At the DFT (LDA) level, η2-AlCu (C2/m) (-2.4% biaxial strain in the (001) plane) shows a cell volume per atom of 13 Å^3/atom. Experiment gives unstrained AlCu (C2/m) a volume of 14.03 Å³/atom (diffraction).
At the PBE+U level, GdBS₃ (No. 33) shows a cell volume per atom of 20 Å^3/atom.
At the PET-OMAD-S+D3(BJ) (machine-learned potential) level, MoSTe (No. 160) shows a cell volume per atom of 19 Å^3/atom.
According to DFT-PBEsol, iron palladium (No. 194) (+2% biaxial strain parallel to (0001)) has a cell volume per atom of 14 Å^3/atom.
At the DFT-PBE level, TaNb₅C₆ (No. 155) (external pressure of 3 GPa) shows a cell volume per atom of 11 Å^3/atom.
At the DFT-PBE level, Hf₃N₂O₃ (No. 63) (external pressure of 2 GPa) shows a cell volume per atom of 14 Å^3/atom.
At the PET-OMat-S (machine-learned potential) level, ZnGa₆SiN₈ (No. 111) shows a cell volume per atom of 11 Å^3/atom.
At the r²SCAN+D4 level, In2PAs (P3m1) shows a cell volume per atom of 27 Å^3/atom.
According to MACE-MPA-0 (machine-learned potential), YSc₂Al₂As₅ (No. 160) has a cell volume per atom of 21 Å^3/atom.
According to bond-order (force field), zinc-blende gallium arsenide (No. 216) (-1.5% biaxial strain parallel to (001)) has a cell volume per atom of 22 Å^3/atom. In experiments on unstrained GaAs (F-43m), the volume is 22.59 Å³/atom (diffraction).
According to PBE+D3(BJ), Nb₄SSe₇ (No. 156) (-2% biaxial strain parallel to (0001)) has a cell volume per atom of 20 Å^3/atom.
According to DFT-r2SCAN, SrHg (No. 221) has a cell volume per atom of 31 Å^3/atom. Experimentally, it has a volume of 30.93 Å³/atom (diffraction).
According to MACE-MPA-0 (machine-learned potential), potassium iron(II) fluoride (No. 140) has a cell volume per atom of 15 Å^3/atom. In the lab, KFeF3 (Pm-3m) shows a volume of 13.98 Å³/atom (diffraction).
According to DFT-PBEsol, LiPdGa₂ (No. 123) (P4/mmm ordering, 67% unlike pairs) has a cell volume per atom of 14 Å^3/atom. When LiPdGa2 (Fm-3m) is measured, the volume is 13.87 Å³/atom (diffraction).
At the DFT-r2SCAN level, InGa₅P₃As₃ (No. 156) shows a cell volume per atom of 23 Å^3/atom.
According to DFT-PBE, Ti₂NbTaSi₄ (No. 47) (+0.8% biaxial strain parallel to (010)) has a cell volume per atom of 15 Å^3/atom.
At the DFT-PBEsol level, Ti₄CN₃ (No. 221) (external pressure of 7.5 GPa) shows a cell volume per atom of 9 Å^3/atom.
According to PET-OMat-S (machine-learned potential), BePbS2 (P4/mmm) has a cell volume per atom of 21 Å^3/atom.
At the CHGNet 0.3.0 (machine-learned potential) level, SrLaFeTiO₆ (No. 216) (under uniaxial strain of -0.75% in the [111] direction) shows a cell volume per atom of 12 Å^3/atom.
At the GFN1-xTB (tight binding) level, SiGe (No. 166) shows a cell volume per atom of 23 Å^3/atom.
According to DFT (LDA), h-boron nitride (-2.4% biaxial strain parallel to (0001)) has a cell volume per atom of 8 Å^3/atom. In experiments on unstrained BN (P63/mmc), the volume is 9.04 Å³/atom (diffraction).
At the DFT-PBE level, Y2Ga2AlInN6 (P1) (P1 order with 50% unlike pairs) shows a cell volume per atom of 14 Å^3/atom.
At the DFT-PBEsol level, BAlAsSb (No. 156) shows a cell volume per atom of 20 Å^3/atom.
According to DFT-PBEsol, HfSn₃O₈ (No. 47) has a cell volume per atom of 12 Å^3/atom.
At the DFT-PBEsol level, AuCu₂ (No. 139) shows a cell volume per atom of 13 Å^3/atom.
According to DFT-PBEsol, HfZrTa3NbC6 (Cm) (+0.75% uniaxial strain along [001]) has a cell volume per atom of 11 Å^3/atom.
According to PET-OMAD-S (machine-learned potential), InYAl₂N₄ (No. 111) (+0.5% biaxial strain parallel to (110)) has a cell volume per atom of 13 Å^3/atom.
At the MACE-MPA-0+D3(BJ) (machine-learned potential) level, Sr₂ZrTiO₆ (No. 25) shows a cell volume per atom of 13 Å^3/atom.
At the PET-OMat-S (machine-learned potential) level, HfNb₅C₅ (No. 8) shows a cell volume per atom of 13 Å^3/atom.
At the DFT-PBE level, Cu₂Al₂SbPCl₂ (No. 5) (-0.8% biaxial strain parallel to (100)) shows a cell volume per atom of 26 Å^3/atom.
According to PET-OMat-S+D3(BJ) (machine-learned potential), tantala (No. 65) (under uniaxial strain of -2.4% in the [001] direction) has a cell volume per atom of 14 Å^3/atom. In the lab, unstrained Ta2O5 (Pmmm) shows a volume of 12.73 Å³/atom (diffraction).
According to SevenNet-0 (machine-learned potential), BaPbF₂I₂ (No. 166) has a cell volume per atom of 34 Å^3/atom.